Simulation summary

We ran PET-OMat-S (machine-learned potential) on KScTe2 (R3m) and found that its average volume per atom is 33 Å³/atom.

When Ge2Te3 (R-3m) is calculated with rVV10, the average volume per atom is 29 Å³/atom.

We ran DFT-PBEsol on Hf3Ru3BP2 (P-62m) and found that its electronic density of states near the Fermi level (within about 0.2 eV) is 0.410 states/eV per atom, its Hill shear modulus is 126.0 GPa, its Young's modulus (Voigt–Reuss–Hill average) is 321.9 GPa, its c11 is 404.6 GPa, its c12 is 150.9 GPa and its c13 is 177.7 GPa.

We ran DFT-PBEsol on In4BSb5 (Imm2) (remark: without LO-TO splitting) and found that its highest phonon wavenumber at q = 0 (without LO–TO splitting) is 523 1/cm.

When ZrPtNi4 (F-43m) (at 5 GPa) is calculated with PBEsol+DMFT, the largest persistent d-electron local moment in the paramagnet is 0.154 μB, the maximum instantaneous local moment of a d shell is 1.023 μB and the quasiparticle mass enhancement factor m*/mb is 1.540.

When Sc2Ni2Sn (Cmmm) is calculated with DFT (r2SCAN) (remark: without LO-TO splitting), the highest phonon wavenumber at q = 0 (without LO–TO splitting) is 231 1/cm.

We ran rVV10 on NaInP2Se3S3 (P1) and found that its Hill shear modulus is 13.31 GPa, its Young's modulus (Voigt–Reuss–Hill average) is 33.89 GPa and its ν (Hill average) is 0.273.

We ran hybrid DFT (HSE06) on HfS (P6_3/mmc) and found that its average volume per atom is 17 Å³/atom.

When delta-WN (P-6m2) (+2.25% shear strain between [0001] and [1-100]) is calculated with HISS, the lowest optical phonon frequency at Γ (imaginary shown as negative) is 476.9 1/cm.

When ScRu2P2 (I4/mmm) is calculated with DFT (r2SCAN), the electronic density of states near the Fermi level (within about 0.2 eV) is 0.365 states/eV per atom.

We ran MACE-MPA-0 (machine-learned potential) on B5Bi2As2Sb (R3m) (+2% biaxial strain in the (0001) plane) and found that its total energy per atom referenced to zero strain is 7.981 meV/atom and its average in-plane normal stress (+ tensile, − compressive) is 3.598 GPa.

When SnSi2Ge3 (Cm) (+1% biaxial strain in the (001) plane) is calculated with PET-OMAD-S (machine-learned potential) (remark: without LO-TO splitting), the highest phonon wavenumber at q = 0 (without LO–TO splitting) is 439 1/cm.

When ordered Sr0.8Ca0.2Te (I4/mmm) is calculated with AM05, the calculated min. direct gap is 1.727 eV.

We ran PET-OMAD-S (machine-learned potential) on CdHg2Cu2Te5 (R3m) and found that its enthalpy of formation is -0.1 eV/atom.

When Hf3SnO8 (I-42m) is calculated with GAM, the average volume per atom is 12 Å³/atom.

We ran HISS on HfZrZnGa (F222) and found that its average volume per atom is 18 Å³/atom.

When MgMnNi4Au2N2 (I4/mmm) (-2% biaxial strain in the (100) plane) is calculated with r²SCAN+rVV10 (remark: not the ground state), the electronic density of states near the Fermi level (within about 0.2 eV) is 0.419 states/eV per atom, the electron spin polarization in an energy window around EF is -2.16 %, the maximum local spin moment is 3.132 μB, the total energy per atom referenced to zero strain is 8.767 meV/atom and the average in-plane normal stress (+ tensile, − compressive) is -6.334 GPa.

We ran DFT-PBEsol on TiRhCuGa (F-43m) (on the lattice of TiRhCuSn) and found that its magnetic moment per atom is 0.0 μ_B/atom.

Experiment gives unstrained GaTe (monoclinic, C2/m) a density of 5.44 g/cm³. We ran DFT-PBEsol on rock-salt GaTe (Fm-3m) (+2.25% biaxial strain in the (001) plane) and found that its ρ is 6.531 g cm⁻³, its ⟨dNN⟩ is 2.859 angstrom, its smallest first-neighbour distance of gallium is 2.859 angstrom, its longest Ga–X distance (X = first-shell neighbor) is 2.962 angstrom and its strain component in the direction normal to (001) is -1.312 %.

When Ti3BC3 (P4/mmm) is calculated with PET-OMAD-S (machine-learned potential), the incompressibility is 212 GPa.

We ran DFT-PBEsol on LiHfIrGe (F-43m) and found that its c44 is 109.2 GPa, its ν (Hill average) is 0.303, its longitudinal sound velocity vl (polycrystalline) is 4.602 km/s, its polycrystalline shear wave velocity is 2.448 km/s and its θD from elastic constants is 331.5 K.

We ran EV93 on Cs2Sn2Br3Cl2I (Amm2) and found that its calculated Eg is 1.1 eV.

Experimentally, TiSe2 (P-3m1) has a volume of 21.80 Å³/atom (diffraction). We ran DFT (LDA) on 1T-TiSe2 and found that its average volume per atom is 20 Å³/atom.

We ran MS-PBEl on Zr3IrGa5 (P-62m) and found that its average volume per atom is 17 Å³/atom.

When LuSc3B8 (P6/mmm) is calculated with HISS, the incompressibility is 203 GPa.

We ran DFT (LDA) on Mg4LaY (F-43m) (-3% biaxial strain in the (110) plane) and found that its electronic density of states near the Fermi level (within about 0.2 eV) is 1.064 states/eV per atom.

When RuSF (P3m1) is calculated with DFT (r2SCAN) (remark: doubtful: it includes the strain energy of another functional's geometry), the enthalpy of formation is -1.0 eV/atom.

We ran HISS on MoN2F4 (P-1) (+0.8% uniaxial strain along [100]) and found that its magnetic moment per atom is 0.3 μ_B/atom.

We ran PET-OMAD-S (machine-learned potential) on Cu6MgAl (P-6m2) and found that its enthalpy of formation is -0.1 eV/atom.

We ran DFT (r2SCAN) on Al6Ge5 (R-3c) and found that its average volume per atom is 20 Å³/atom.

We ran r²SCAN+D3(BJ)-ATM on K3Sc3Se2STe3 (Cm) and found that its hole effective mass mh* harmonically averaged over directions is 0.367 m0.

When AlBN2 (R3m) (+3% biaxial strain in the (0001) plane, other dimensions held) is calculated with DFT (r2SCAN), the total energy per atom referenced to zero strain is 26.24 meV/atom and the average in-plane normal stress (+ tensile, − compressive) is 16.48 GPa.